Computed values

Task: estimate the r2SCAN meta-GGA result for Re2P [Pnma] (axes b < a < c).
Answer: lattice parameter a 5.528 Å, unit-cell parameter b 2.945 Å and unit-cell parameter c 10.056 Å
Experimentally, it has a = 5.54, b = 2.939, c = 10.04 Å (diffraction, on the paper's own axes).

Task: estimate the r2SCAN+rVV10 result for AlN, layered hexagonal, buckling suppressed by constraint, Sc dopant on 33.3% of cation sites (epitaxially strained to the (0001) plane of the wurtzite phase at +1% biaxial strain, single Al<sub>32</sub>Sc<sub>16</sub>N<sub>48</sub> SQS) (remark: not checked against measurements).
Answer: lattice parameter a 3.294 Å and c lattice parameter 4.437 Å

Q: What does DFT-LDA give for layered hexagonal (held flat) Al0.67Sc0.33N with B on 8.33% of the cation sites (stress-free, one quasi-random Al28Sc16B4N48 cell) (remark: not checked against measurements)?
A: The lattice parameter a is 3.343 Å and the c lattice parameter is 4.338 Å.

Q: What does DFT (PBEsol) give for L10 PdZn [P4/mmm]?
A: The lattice parameter a is 2.860 Å and the unit-cell parameter c is 3.350 Å.
When it is measured, a = 2.899, c = 3.346 Å (diffraction).

Task: estimate the RPBE result for LiRuGa2 [Fm-3m].
Answer: lattice parameter a 6.116 Å
Experimentally, it has a = 6.077 Å (diffraction).

Q: What does DFT-LDA give for rock-salt AlN co-doped with 4.17 at.% Ca and 2.08 at.% V (cation basis) (cell and ions relaxed to zero stress, single Al<sub>45</sub>Ca<sub>2</sub>VN<sub>48</sub> SQS cell) (remark: not checked against measurements)?
A: The lattice parameter a is 4.052 Å.

Task: estimate the DFT (PBEsol) result for wurtzite GaN alloyed with Sc at 16.7% of the cation sites (cell and ions relaxed to zero stress, single Ga<sub>40</sub>Sc<sub>8</sub>N<sub>48</sub> SQS cell).
Answer: lattice parameter a 3.238 Å and c lattice parameter 5.202 Å

Q: What does DFT (PBEsol) give for ZrO<sub>2</sub>:(Sc,Nb) in the polar Pca2₁ phase, on 12.5% and 12.5% of cation sites respectively (cell and ions relaxed to zero stress, single Zr<sub>24</sub>Sc<sub>4</sub>Nb<sub>4</sub>O<sub>64</sub> SQS cell) (remark: not checked against measurements)?
A: The lattice parameter a is 5.236 Å, the b-axis lattice parameter is 5.017 Å and the c lattice parameter is 5.046 Å.

Q: What does DFT (PBEsol) give for B4-type AlN with 8.33% of its cation sites occupied by B, columnar dopant ordering along the c axis (Al<sub>44</sub>B<sub>4</sub>N<sub>48</sub> supercell, zero stress) (remark: not checked against measurements)?
A: The lattice parameter a is 3.071 Å and the c lattice parameter is 4.905 Å.

Task: estimate the HSE06 hybrid DFT result for wurtzite GaN with substitutional Be on 12.5% of cations, charge-compensated by N vacancies on 4.17% of the N sublattice (cell and ions relaxed to zero stress, single Ga<sub>42</sub>Be<sub>6</sub>N<sub>46</sub> SQS cell) (remark: not checked against measurements).
Answer: lattice parameter a 3.159 Å and c lattice parameter 5.132 Å

Task: estimate the r2SCAN meta-GGA result for polar orthorhombic (Pca21) ZrO<sub>2</sub> with Ce on 6.25% of the cation sites ((111) film, equibiaxial strain +2%, one SQS realization, cell contents Zr<sub>30</sub>Ce<sub>2</sub>O<sub>64</sub>) (remark: not checked against measurements).
Answer: lattice parameter a 5.353 Å, b-axis lattice parameter 5.143 Å and c lattice parameter 5.158 Å

Q: What does HSE06 hybrid DFT give for wurtzite GaN with 4.17% Li and 4.17% Nb on the cation sublattice (cell and ions relaxed to zero stress, single Ga<sub>44</sub>Li<sub>2</sub>Nb<sub>2</sub>N<sub>48</sub> SQS cell) (remark: not checked against measurements)?
A: The lattice parameter a is 3.201 Å and the c lattice parameter is 5.182 Å.